AgAuNi2 (Fm-3m) by hybrid DFT (HSE06) => magnetic moment per atom 0.40 Bohr magnetons per atom
wakefieldite (VYO4), shear strain of +4.5% between the [001] and [100] directions by vdW-DF-cx => wavenumber of the lowest-lying optical phonon at the Brillouin zone centre (negative if imaginary) 70.95 1/cm
BaWF6 (Fm-3m), -2% uniaxial strain along [001] by DFT (r2SCAN) => density ρ 3.891 g/cm³, average nearest-neighbor distance 2.027 Å, minimum first-shell distance around Ba 2.510 Å, longest Ba bond length in the first coordination shell 2.599 Å, average lateral strain 0.164 %
Al6As5Sb (P-4m2) by r2SCAN+D3(BJ)-ATM => formation energy -0.53 eV atom⁻¹
Ba2LaRuO6 (R-3) by DFT (LDA) (remark: not the ground state) => largest on-site spin moment 1.593 Bohr magnetons; vs lab value: Ba2LaRuO6 (P-1): ordered moment 1.96 μB (powder, for Ru, neutron diffraction)
Ti6AgAl (P-6m2) by LDA+SOC (remark: doubtful: it includes the strain energy of another functional's geometry) => formation energy -0.09 eV atom⁻¹
Ba3NiO4 (R-3c), +1.2% uniaxial strain along [11-20] by MACE-MPA-0+D3(BJ) (machine-learned potential) => average volume per atom 18.9 Å^3/atom
LaAg5Ba2Se5S (Cm) by DFT (LDA) (remark: doubtful: it includes the strain energy of another functional's geometry) => formation energy -1.01 eV atom⁻¹
Al2Cu2NiRhTa2 (P-4m2) by DFT-PBEsol => formation energy -0.35 eV atom⁻¹
GeSi4C (Imm2) by DFT-PBEsol => electronic DOS in a window of about ±0.2 eV centered on the Fermi energy 0.055 states/eV per atom
Zn4OTe3 (P-43m), (001) plane strained biaxially by -1.5% by r2SCAN+SOC (remark: doubtful) => electronic DOS in a window of about ±0.2 eV centered on the Fermi energy 0.136 states/eV per atom
ordered Ga0.5In0.5Bi (R3m) by DFT (r2SCAN) => formation energy -0.03 eV atom⁻¹
Al3Cu3SeS5 (P31m) by DFT-PBEsol => average volume per atom 18.7 Å^3/atom
ordered Zn2Se0.5S0.5Po (I-4), uniaxial strain ∥ [110]: +2% by DFT (r2SCAN) => average volume per atom 26.1 Å^3/atom
AlSnMn (P42/mmc), at the lattice parameters of MnGaAl by HSE12s => magnetic moment per atom 1.21 Bohr magnetons per atom
Zr6PtSb2 (P-62m), +3.6% biaxial strain in the (11-20) plane, other dimensions held by DFT-PBEsol => calculated band-gap energy 0.00 eV